With hybrid DFT (HSE06), we obtain for Zr₅NbAu₂ [No. 115] an average volume per atom of 20.2 A^3/atom. With HSE06+D3(BJ), we obtain for ZrTe2Se [P21/m] a calculated band gap of 0.00 eV. With hybrid DFT (HSE06), we obtain for MgSc₂In₃ [No. 10] an electronic DOS in a window of about ±0.4 eV centered on the Fermi energy of 0.490 states/eV per atom. With LDA (VWN), we obtain for Ta₂Sn [No. 194] an electronic DOS in a window of about ±0.2 eV centered on the Fermi energy of 0.812 states/eV per atom. Calculations on ZnLaSn [No. 139] with DFT (PBEsol) yield an incompressibility of 62 GPa. With DFT (PBEsol), we obtain for TiIn₆ [No. 225] (remark: without LO-TO splitting) an ω_max(Γ) of 179 cm-1. Calculations on AlBAsSb [No. 25] (+4.5% uniaxial strain along [001]) with BEEF-vdW yield an average volume per atom of 21.9 A^3/atom. Calculations on BaSnO₃ [No. 167] (on the lattice of PbSnO3) with hybrid DFT (HSE06) yield a calculated band gap of 3.19 eV. In the lab, unstrained BaSnO3 (cubic perovskite, Pm-3m) shows a band gap of 2.99 eV (single crystal, 300 K, optical absorption). With PET-OMAD-S (machine-learned potential), we obtain for AuZn5 [P-62m] (at 10 GPa) an average volume per atom of 13.1 A^3/atom. With BEEF-vdW, we obtain for TaRu₇ [No. 187] an average volume per atom of 14.5 A^3/atom. With SevenNet-0 (machine-learned potential), we obtain for Ru₄NiRh₃P₄ [No. 215] an E_form of -0.53 eV per atom. With r2SCAN+D3(BJ), we obtain for YLu₂F₃Br₆ [No. 12] an average volume per atom of 27.7 A^3/atom. Calculations on HfPb₂GeO₈ [No. 65] with DFT (PBEsol) yield an average volume per atom of 12.5 A^3/atom. With MS1, we obtain for CaS [No. 160] an average volume per atom of 23.9 A^3/atom. Measurements on CaS (Fm-3m) find a volume of 23.03 Å³/atom (diffraction). With AM05, we obtain for Hf2TiAlC4 [Pmmm] an electronic DOS in a window of about ±0.2 eV centered on the Fermi energy of 0.325 states/eV per atom. With DFT (r2SCAN), we obtain for InGa₂PSb₂ [No. 156] a theoretical density of 5.240 g/cm³, an average distance from each atom to its closest neighbor of 2.550 angstrom, a unit-cell edge length a of 4.277 angstrom, a c of 10.57 angstrom and a Sb-site bond length averaged over the 4 nearest neighbours of 2.697 angstrom. Calculations on Ta₆MoW₃ [No. 38] with PET-MAD-S 1.6 (machine-learned potential) yield a softest optical mode frequency at q = 0 (negative if unstable) of 81.95 cm-1. Calculations on Ba₂SeH₂ [No. 139] (-0.5% biaxial strain in the (100) plane) with WC yield a calculated minimum direct band gap of 1.986 eV. With SOGGA, we obtain for Pd₃Cu [No. 194] an incompressibility of 202 GPa. With DFT (r2SCAN), we obtain for Rb2PtTe2 [Immm] a theoretical density of 5.824 g/cm³, an average distance from each atom to its closest neighbor of 3.056 angstrom, a unit-cell edge length a of 4.018 angstrom, a b lattice parameter of 8.181 angstrom, a c of 10.78 angstrom and a Te-site bond length averaged over the 2 nearest neighbours of 2.660 angstrom. With DFT (PBEsol), we obtain for Ca₄Se₂BrCl₃ [No. 8] a static εr of 7.0. Calculations on SrTe [No. 221] (on the lattice of BaTe) with DFT (r2SCAN) (remark: without LO-TO splitting) yield an ω_max(Γ) of 34 cm-1. Calculations on KAlSnO₄ [No. 82] with SevenNet-0+D3(BJ) (machine-learned potential) yield a C44 of 15.76 GPa, a ν_VRH of 0.323, a longitudinal wave speed cL in a polycrystal of 4.135 km/s, an aggregate shear-wave velocity VS of 2.114 km/s and a θD^el of 269.4 K. Calculations on CsRbK₂Cd₄As₄ [No. 12] (+2.4% uniaxial strain along [001]) with BEEF-vdW (remark: without LO-TO splitting) yield an ω_max(Γ) of 173 cm-1.